Formula & Symmetry & Case & Functional & Remark & Result & measured \\
\hline
In1 N6 Sc5 & P4/mmm, No. 123 & - & r2SCAN meta-GGA & - & lowest ω$_{opt}$(Γ) (< 0 if imaginary) 104.0 1/cm & - \\
Nb1 S3 Se1 W1 & P3m1, No. 156 & biaxially strained by -2.4% in the (0001) plane & DFT-LDA & - & average DOS within approximately ±0.2 eV of the Fermi level 0.424 states/eV per atom & - \\
ordered In$_{0.25}$Al$_{0.75}$P$_{0.5}$Sb$_{0.5}$ & Pm, No. 6 & - & MACE-MPA-0 (machine-learned potential) & - & G$_{VRH}$ 28.20 GPa; E$_{VRH}$ 73.94 GPa & - \\
Ge1 Si11 & Cm, No. 8 & biaxially strained by +3.6% in the (001) plane & optB88-vdW & doubtful: the gap is so narrow that the bands may be inverted & hole eff. mass (directional harmonic avg.) 0.186 m_e & - \\
orthorhombic LaScO3 & Pnma & +2% biaxial strain in the (001) plane & DFT (PBEsol) & - & largest Sc–ligand distance in the first coordination shell 2.137 Å; perpendicular strain ε$_{⊥}$ along the (001) normal -1.697 % & - \\
Hg4SeTe3 & R-3m & - & PET-OMAD-S (machine-learned potential) & - & elastic constant C$_{44}$ 27.96 GPa; Poisson's ratio (Hill) 0.361; longitudinal sound velocity v$_{l}$ (polycrystalline) 2.871 km s⁻¹; speed of sound (shear waves, polycrystal) 1.339 km s⁻¹; Debye characteristic temperature from elastic data 151.6 K & - \\
PdPtSbPb & P3m1 & - & revTPSS & - & average DOS within approximately ±0.2 eV of the Fermi level 0.477 states/eV per atom; Fermi-surface average of v$_{F}$ 7.412 10⁵ m/s & - \\
AlGa3O6 & Cm & +2% biaxial strain in the (010) plane, other dimensions held & PBE0@PBE & - & calculated lowest direct band-gap energy E$_{dir}$ 4.932 eV & Al0.5Ga1.5O3 (alloy, monoclinic beta, C2/m): band gap = 5.15 eV (film, XPS energy loss onset) \\
ordered CsPbCl$_{1.5}$Br$_{1.5}$ & Pmmm, No. 47 & uniaxial strain ∥ [010]: +0.8% & DFT (PBEsol) & - & lattice parameter along the a axis 5.584 Å; lattice parameter b 5.942 Å; lattice constant c 11.50 Å; volumetric mass density 4.467 g/cm^3; mean distance to the closest neighbouring atom 3.087 Å; minimum distance from Cl to its nearest neighbors 2.788 Å & - \\
ordered CdSe$_{0.25}$S$_{0.75}$ & P$\bar{4}$3m, No. 215 & - & SCAN & - & average electron effective mass 0.13 m_e & - \\
Fe2 Ge1 O6 Sr1 & P4/mmm, No. 123 & P = 2 GPa & revPBE & - & net magnetic moment μ 0.66 Bohr magnetons per atom & - \\
Al1 Fe1 La2 O6 & P4/mmm, No. 123 & - & PET-OMat-S (machine-learned potential) & - & G$_{VRH}$ 108.9 GPa; E$_{VRH}$ 254.4 GPa; elastic constant C$_{11}$ 253.8 GPa; elastic constant C$_{12}$ 65.10 GPa; elastic constant C$_{13}$ 60.56 GPa; elastic constant C$_{33}$ 270.4 GPa & - \\
ordered NaTa$_{0.5}$Nb$_{0.5}$O$_{3}$ & P4/mmm, No. 123 & - & r2SCAN meta-GGA & doubtful & hole eff. mass (directional harmonic avg.) 1.652 m_e & - \\
3C-SiC & F$\bar{4}$3m, No. 216 & - & r2SCAN meta-GGA & - & E − E(R3m) -0.65 meV/atom & - \\
Ni2 Pd1 Pt1 Si4 & Pm, No. 6 & uniaxial strain ∥ [010]: +0.75% & DFT (PBEsol) & - & average DOS within approximately ±0.2 eV of the Fermi level 0.237 states/eV per atom; total energy per atom referenced to zero strain 0.227 meV/atom; uniaxial stress (tension positive) 0.886 GPa & - \\
Ba1 Mn2 O5 Y1 & P4/nmm, No. 129 & - & r2SCAN meta-GGA & - & net magnetic moment μ 0.00 Bohr magnetons per atom & saturation moment per atom = 0.1056 μB (powder, magnetization) \\
Cl1 N1 Na4 & P$\bar{6}$m2, No. 187 & - & DFT (PBE) & doubtful & lattice constant c 8.013 Å & - \\
W2VN3 & P-6 & on the lattice of Ta2VN3 & DFT (PBEsol) & doubtful & net magnetic moment μ 0.10 Bohr magnetons per atom & - \\
rock-salt AgF & Fm-3m & - & SCAN & doubtful & average DOS within approximately ±0.2 eV of the Fermi level 0.100 states/eV per atom & - \\
B2 In1 N5 Sc2 & Immm, No. 71 & P = 6 GPa & MACE-MPA-0 (machine-learned potential) & - & atomic volume 9.7 Å3/atom & - \\
Ag1 Al2 Cu1 Se4 & I$\bar{4}$, No. 82 & biaxially strained by +1% in the (001) plane & DFT (PBEsol) & - & hole eff. mass (directional harmonic avg.) 0.344 m_e; total energy per atom referenced to zero strain 0.896 meV/atom; mean biaxial stress (tension positive) 0.646 GPa & - \\
Al1 Ga1 In1 O6 Sc1 & R3, No. 146 & biaxially strained by -1.5% in the (0001) plane & vdW-DF & - & calculated lowest direct band-gap energy E$_{dir}$ 3.423 eV & - \\
GaAl4Sb5 & Imm2 & -1% uniaxial strain along [010] & DFT (PBEsol) & - & calculated lowest direct band-gap energy E$_{dir}$ 1.003 eV & Al0.8Ga0.2Sb (alloy, F-43m): band gap = 1.49 eV (300 K, cast ingot, p-type 8.6e17 to 2.8e18 cm-3, optical) \\
trigonal Te & P3121 & +0.75% biaxial strain in the (0001) plane & PBE+D3(BJ) & without LO-TO splitting & ω$_{max}$(Γ) 128 1/cm & unstrained Te (hexagonal (trigonal) tellurium, P3121): highest zone-centre phonon = 141.1 cm⁻¹ (Raman) \\